Calculated properties

Experiment gives unstrained Se (P3221) a smallest direct gap of 1.95 eV (at an unstated temperature). We ran PBE+D3(BJ) on Se in No. 152 (under biaxial strain of +3% in the (0001) plane) and found that its calculated lowest direct bandgap is 0.814 eV. We ran DFT-PBE on HfWO4 in P21 (+3% biaxial strain in the (001) plane) and found that its energy relative to the unstrained structure is 18.51 meV/atom and its average of the two in-plane principal stresses (tension taken as positive) is 9.405 GPa. When Co3Cu in No. 123 is calculated with PET-OMat-S (machine-learned potential) (remark: without LO-TO splitting), the maximum zone-center phonon frequency (no LO-TO splitting) is 260 cm-1. When ZrWTe4 in Pc is calculated with PET-MAD-S 1.6 (machine-learned potential), the wavenumber of the lowest-lying optical phonon at the Brillouin zone centre (negative if imaginary) is 27.24 cm-1.